Computed values

At the HISS level, Rb3AuSn4 [Pmmn, #59] shows a computed smallest direct gap of 1.318 eV.
According to optPBE-vdW, CdZn4S2Se3(100) surface [Imm2, #44] (7.9 Å film) has a computed smallest direct gap of 1.780 eV.
At the HSE level, Ga5AlN3As3(10-10) surface [P31m, #157] (10.7 Å film) shows a computed smallest direct gap of 0.625 eV.
At the HSE level, RbSrSb(100) surface [P4/nmm, #129] (8.4 Å film) shows a computed smallest direct gap of 1.135 eV.
According to HSE06+D3, a sheet of Hf3S5Te [P31m, #157] (2 layers) has a computed smallest direct gap of 2.109 eV.
At the GGA-PBEsol level, cubic CeO2(311) surface (9.8 Å film) shows a computed smallest direct gap of 1.935 eV. In the lab, bulk CeO2 (cubic fluorite, Fm-3m) shows a smallest direct gap of 3.27 eV (powder, UV-vis absorption).
At the HISS+SOC level, Sn4GeS5Se5 [Cm, #8] shows a computed smallest direct gap of 1.566 eV and a hole mass (harmonic mean over directions) of 0.469 m_e.
At the GGA-PBEsol level, the (100) surface of Ca2ZrO4 [Pbam] (8.5 Å film) shows a computed smallest direct gap of 2.585 eV.
According to HSE12, the (010) surface of BiIn3Se6 [P21/m] (4.1 Å film) has a computed smallest direct gap of 2.577 eV.
At the rVV10 level, a sheet of In3SeF7 [P3m1, #156] (2 layers) shows a computed smallest direct gap of 2.089 eV.
According to HISS, ZrS2 [R-3m, #166] has a computed smallest direct gap of 3.055 eV and a hole mass (harmonic mean over directions) of 0.796 m_e.
According to sX-LDA, a sheet of W2Se3Te [P2/m] (2 layers) has a computed smallest direct gap of 1.526 eV.
At the HSE level, the (010) surface of Mg2Cd2S3Se [Cm] (4.1 Å film) shows a computed smallest direct gap of 3.738 eV.
At the HISS level, Cs2PdI2Cl4 [I4/mmm, #139] shows a computed smallest direct gap of 2.586 eV.
According to GGA-PBEsol, perovskite LuGaO3(001) surface [Pnma, #62] (10.3 Å film) has a computed smallest direct gap of 2.635 eV.
According to GGA-PBEsol, SrCu2Se2(11-20) surface [P-3m1, #164] (4.1 Å film) has a computed smallest direct gap of 1.276 eV.